TaVN2 in P-6m2 by GGA-PBE (remark: doubtful) -> mean density of states in a window of roughly ±0.2 eV centred on E_F 0.088 states/eV per atom
Sb3AsTa4O16 in P2 by GGA-PBE -> As–neighbour distance averaged over the 2 closest atoms 1.834 angstrom, Sb–neighbour distance averaged over the 2 closest atoms 2.053 angstrom
MgCdTe2 in R3m by PBE+D4 -> atomic volume 34 Å³/atom
IrCoNiSi6 in P3m1, (11-20) surface, 7.7 Å film by GGA-PBEsol -> mean distance to the closest neighbouring atom 2.301 angstrom, vertical distance between the film's topmost and bottommost nuclei 6.372 angstrom, minimum atomic pair distance r_min 2.237 angstrom
InGaPAs in Pmm2, -1% biaxial strain in the (001) plane, {001} in the parent tetragonal cell by GGA-PBE -> computed ε(lowest unoccupied) − ε(highest occupied) 0.108 eV
Ni2PtPd3Si3 in Amm2 by r²SCAN -> atomic volume 13 Å³/atom
NaAgN2O4 in Cm, carbon-for-nitrogen substitution (C_{N}) (site 2 of 2), 25% C doping by GGA-PBE -> net spin magnetization integrated over the cell 1 Bohr magnetons, largest on-site spin moment 0.256 Bohr magnetons
α-Ti in P63/mmc, (0001) surface, 11.3 Å film by GGA-PBE -> vacuum work function 4.5 eV; vs experiment: work function 4.45 eV ((0001) face)
AlCu in R-3m, (11-20) surface, 5.5 Å film by GGA-PBEsol -> vacuum work function 4.1 eV
intermetallic SrCa4La3 in Im-3m by r²SCAN -> mean density of states in a window of roughly ±0.4 eV centred on E_F 1.398 states/eV per atom, Hill-averaged shear modulus G_H 12.79 GPa, VRH-averaged elastic modulus E 31.89 GPa, maximum phonon frequency at Γ (simulation cell) 156.4 cm^-1, energy relative to the composition-weighted average of SrCa and CaLa in their Pm-3m forms 23.73 meV per atom
titanium tungsten oxide TiWO4 in Pc by LDA (remark: doubtful: it includes the strain energy of another functional's geometry) -> E_form -2.8 eV per atom
SnSSe in P3m1, bismuth-for-tin substitution (Bi_{Sn}) (next to 6 S), substitution level 1/8 by rev-vdW-DF2 (remark: doubtful) -> net spin magnetization integrated over the cell 0.253 Bohr magnetons, largest on-site spin moment 0.017 Bohr magnetons